At the WC level, OsRuAl4(100) in C2/m (thickness t = 4.2 Å) (remark: doubtful: it includes the strain energy of another functional's geometry) shows a surface formation energy of 1.91 J/m2.
According to GGA-PBEsol, galena (PbS) in Fm-3m has a volume of 27.0 Å3/atom. In the lab, it shows a volume of 26.15 Å³/atom (diffraction).
According to GGA-PBE, neutral Sb on the Pd site in Pd2BiSb in P-6m2 (32-atom host supercell) has a mean outward displacement of first-shell atoms from the defect site of 0.133 Å and a max. displacement of host atoms of 0.200 Å.
According to optB88-vdW, a neutral vacancy on the Pt sublattice (site 2 of 3) in Pt3S2Se4 in P3m1 (36-atom host supercell) has a density of states within about 0.4 eV of the Fermi energy of 0.324 states/eV per atom.